First-principles data

crystal  symmetry  case  lab value  method  remark  result
B20 RuGe  P213  -  band gap 0.15 eV (B20 cubic, ceramic, electrical resistivity)  LDA (VWN)  doubtful: the gap is so narrow that the bands may be crossed or inverted  computed smallest valence-to-conduction band gap at the same k-point 0.234 eV
PtPbBiO₆  P312  -  -  optB88-vdW  -  formation energy from the elements -1.01 eV atom⁻¹
Al₂Si₂O₇  C2/m  -  -  DFT (PBEsol)  -  electron effective mass 0.41 m0
Ga₃AlN₂P₂  Cmm2  -  -  mBJ  -  electron effective mass 0.20 m0
TiMo₂TaSi₄  Pmm2  +3% uniaxial strain along [010], other dimensions held  -  DFT (PBEsol)  -  N(E) within ~0.2 eV of EF 0.456 states/eV per atom; elastic strain energy 14.66 meV/atom; uniaxial tensile stress (negative in compression) 10.45 GPa
Ta3In  P4/mmm  -  -  HISS+SOC  -  lowest optical phonon frequency at Γ (imaginary shown as negative) 118.0 1/cm
In₃GaAsPSb₂  Cm  -  -  DFT (LDA)  -  alloy formation enthalpy from the Cm parent compounds In₃GaAs₂Sb₂ and In₃GaP₂Sb₂ -1.088 meV/atom
Zr₈Si₃Ge  P422  -  -  DFT (PBEsol)  -  compression modulus 133 GPa